Simulation summary

wurtzite zinc monosulfide (space group P6_3mc), at 2 gigapascals | r2SCAN meta-GGA | volume 19.1 Å³ per atom [experimental value: ZnS (P63mc) at ambient pressure: volume 19.81 Å³/atom (diffraction)]
Si3GeTe4I4 (space group P1) | rVV10 (remark: doubtful: it relaxed to a cell whose proportions differ from the given one's by over 8%) | volume 35.9 Å³ per atom
Co3Si (space group P63/mmc), -1.2% uniaxial strain along [0001] | MS-B86bl | volume 10.1 Å³ per atom
HfAs2O6F2 (space group P-3m1) | HSE06+D3 | volume 15.3 Å³ per atom
NbPt (space group P4/mmm) | MS2 | volume 15.9 Å³ per atom
RbLiCd3O4 (space group Cm) | r2SCAN meta-GGA | volume 15.5 Å³ per atom
Li2GeS3 (space group Imm2) | DFT (PBEsol) | volume 19.8 Å³ per atom
ordered PbSe0.8Te0.2 (space group R-3m) | r2SCAN meta-GGA | volume 30.5 Å³ per atom
MgZr3 (space group I4/mmm) | r2SCAN+D3(BJ) | volume 22.1 Å³ per atom
BaYPd2P2 (space group P-3m1) | r2SCAN meta-GGA | volume 21.5 Å³ per atom
HfZrAl (space group P6_3/mmc) | HSE06 hybrid DFT | volume 20.2 Å³ per atom
Ta2Nb3CN4 (space group P-6m2) | r2SCAN meta-GGA | volume 10.9 Å³ per atom
L21 ScPd2In | optB88-vdW | volume 17.8 Å³ per atom
CrPt2 (space group Immm) | PET-OMat-S (machine-learned potential) (remark: not the ground state) | volume 14.5 Å³ per atom
trisodium arsenide (space group P6_3/mmc) | DFT (PBEsol) | volume 24.5 Å³ per atom [experimental value: volume 25.17 Å³/atom (diffraction)]
Cu2ZnSiS2Se2 (space group C2) | MACE-MPA-0 (machine-learned potential) | volume 20.1 Å³ per atom
ordered Mg0.25Zn0.75Te (space group P-43m), (110) biaxial strain, ε = -1.5% | r2SCAN meta-GGA | volume 29.3 Å³ per atom
RuCoAl (space group Cmcm) | DFT-LDA | volume 12.2 Å³ per atom
CaSWO6 (space group P3) | HSE06 hybrid DFT | volume 13.8 Å³ per atom
spinel cadmium indium oxide, (111) biaxial strain, ε = +1.2% | DFT (PBEsol) | volume 14.0 Å³ per atom [experimental value: unstrained CdIn2O4 (Fd-3m): volume 13.75 Å³/atom (diffraction)]
LaCoGa5 (space group P4/mmm) | r2SCAN meta-GGA | volume 18.5 Å³ per atom
ScTaAl4 (space group F-43m) | DFT (PBEsol) | volume 16.4 Å³ per atom
A15 V3Ir (space group Pm-3n), uniaxially strained by -1.5% along [001] | SevenNet-0 (machine-learned potential) | volume 13.7 Å³ per atom [experimental value: unstrained V3Ir (Pm-3n): volume 13.70 Å³/atom (diffraction)]
CH4 (space group I-43m), at 0.5 GPa | vdW-DF3-opt2 (remark: doubtful: the pseudopotential, basis or grid may have caused an error) | volume 8.3 Å³ per atom
scheelite-type calcium molybdenum oxide, (110) biaxial strain, ε = +2% | DFT-LDA | volume 12.6 Å³ per atom [experimental value: unstrained CaMoO4 (I41/a): volume 12.98 Å³/atom (diffraction)]
Fr3TeS (space group P-6) | PET-MAD-S 1.6 (machine-learned potential) | volume 46.5 Å³ per atom
fcc metallic silver, (111) biaxial strain, ε = +1.5% | PET-MAD-S 1.6 (machine-learned potential) | volume 17.8 Å³ per atom [experimental value: unstrained Ag (Fm-3m): volume 17.06 Å³/atom (diffraction)]
TiRu2Ge (space group Fm-3m) | MS-PBEl | volume 13.8 Å³ per atom
Li2MgZnH6 (space group R3) | PET-OMat-S (machine-learned potential) | volume 9.0 Å³ per atom
SrRh3Sn2 (space group P6mm) | SOGGA | volume 19.8 Å³ per atom
Ti3Ir2NiAl3 (space group P-62m), +4.5% biaxial strain in the (0001) plane | HSE06 hybrid DFT | volume 15.5 Å³ per atom
LuInGa2N4 (space group I-4) | PET-MAD-S 1.6 (machine-learned potential) | volume 13.5 Å³ per atom